{"formula": "cubic H2La", "xc": "r²SCAN+D4", "volume [Å3/atom]": 14.9, "observed": "volume 15.00 Å³/atom (diffraction)"}
{"formula": "SnS2", "sg": "R-3m", "case": "+3% uniaxial strain along [1-100]", "xc": "r²SCAN+D3(BJ)", "volume [Å3/atom]": 23.3}
{"formula": "Sr2Bi2O2S3", "sg": "C2/m", "xc": "MACE-MPA-0+D3(BJ) (machine-learned potential)", "volume [Å3/atom]": 22.3}
{"formula": "MgRhZn", "sg": "Amm2, no. 38", "case": "(100)-plane biaxial strain: +2%", "xc": "DFT-PBEsol", "volume [Å3/atom]": 14.8}